Formula & Space group & System & Method & Remark & Result & lab value \\
\hline
BaMg2P2 & I4/mmm & Se substituting for P, 1 out of 18 & GGA-PBEsol & doubtful & substitution energy -0.74 eV & - \\
Hf5AlPb2 & I4/mcm & - & GGA-PBEsol & - & density of states within about 0.4 eV of the Fermi level 0.826 states/eV per atom; shear modulus (Hill average) 56.78 GPa; Young's modulus (Hill average) 146.9 GPa; elastic constant C11 213.9 GPa; elastic constant C12 101.6 GPa; elastic constant C13 60.63 GPa & - \\
Hf3NbAl8 & R3m & neutral Nb-on-Al antisite (site 2 of 4), supercell size: 48 atoms & SG4 & - & density of states within about 0.4 eV of the Fermi level 0.435 states/eV per atom & - \\
MgLa4Zn & P4/mmm & neutral Mg vacancy, supercell size: 24 atoms & r2SCAN+SOC & - & density of states within about 0.4 eV of the Fermi level 1.254 states/eV per atom & - \\
YHBrI & P6_3mc & 2D sheet, 4L & rVV10 & doubtful & ionization energy 5.55 eV & - \\
Yb2O2S & P-3m1 & - & HSE & - & median energy of the optical transitions 9.187 eV & - \\
MnPdTe2 & R3m & - & DFT-LDA & - & density of states within about 0.4 eV of the Fermi level 0.529 states/eV per atom; spin polarisation near the Fermi level 23.59 %; largest spin moment on one atom 3.764 μB & - \\
Fe5Co3Pt8 & Pm & neutral Pt vacancy (site 6 of 8), 32-atom supercell, referenced to the pure elements & HSE & doubtful: it includes the strain energy of another functional's geometry & formation energy 2.51 eV & - \\
Co3Sn2Se2 & R-3m & Pb substituting for Sn (8-fold site), 1 out of 8 & DFT-LDA & - & density of states within about 0.4 eV of the Fermi level 0.701 states/eV per atom; spin polarisation near the Fermi level 3.02 %; net spin moment of the cell 3.117 μB; largest spin moment on one atom 0.266 μB & - \\
wurtzite-stannite MgCu2SiS4 & - & Sb substituting for Mg, 1 out of 4 & GGA-PBEsol & - & substitution energy 3.99 eV & - \\
HfTaNiSi2 & C2/m & (010) surface, 5.7 Å film & HSE & doubtful: it includes the strain energy of another functional's geometry & surface energy 2.64 J/m² & - \\
UOS & P4/nmm & - & AM05+U & - & largest spin moment on one atom 2.031 μB & ordered moment = 1.9 μB (for U, 4.2 K, neutron diffraction at liquid-helium temperature) \\
Zn3Sn2SiO9 & C2 & - & r²SCAN & - & energy of mixing from ZnSiO3 and ZnSnO3 in the Amm2 structure -5.945 meV/atom & - \\
MgCd2ZnSe4(11-20) slab & P3m1 & t_film = 4.2 Å & r2SCAN+D3(BJ) & - & electron affinity 3.43 eV & - \\
Ba2FeBiO6 & Fm-3m & - & MACE-MPA-0 (machine-learned potential) & not the ground state; without LO-TO splitting & highest zone-center phonon 614 cm⁻¹ & - \\
wurtzite BeO & - & Ag substituting for Be, 1 out of 18 & TM & - & net spin moment of the cell 1 μB; largest spin moment on one atom 0.350 μB & - \\
CaPtZn3 & - & (110) slab, t_film ≈ 10 Å, surface ∥ parent {112}_tet & HSE & - & theoretical band gap 0.00 eV & - \\
Cd2HgZn3Se6 & P3m1 & Sb substituting for Cd (site 2 of 2), doped with 25% antimony & r²SCAN & - & lattice constant a 4.123 Å; lattice constant c 21.31 Å; mean distance from the doped site to its 4 nearest neighbours 2.922 Å; change in volume per atom 1.233 % & - \\
Y2CF2 & P-3m1 & - & PET-MAD-S 1.6+D3(BJ) (machine-learned potential) & - & formation energy -2.78 eV per atom & - \\
VCdI4 & - & 2D sheet & HSE & - & ionization energy 6.31 eV & - \\
Sn3Ge13 & Cm & Sb substituting for Sn (site 1 of 3), 1 out of 6 & AM05 & - & theoretical gap between filled and empty levels 0.000 eV & - \\
LaPd5Al2 & I4/mmm & - & r²SCAN & - & lattice constant a 4.188 Å; lattice constant c 15.07 Å; density 9.113 g/cm³; mean distance to the nearest neighbour 2.661 Å; shortest distance between two atoms 2.561 Å & - \\
Ti3Ir2NiInAl2(010) slab & Amm2 & t_film = 18.7 Å & GGA-PBEsol & - & work function 4.39 eV & - \\
ScInSe2 & R3m & Br substituting for Se (site 2 of 2), 1 out of 14 & N12 & - & substitution energy -0.04 eV & - \\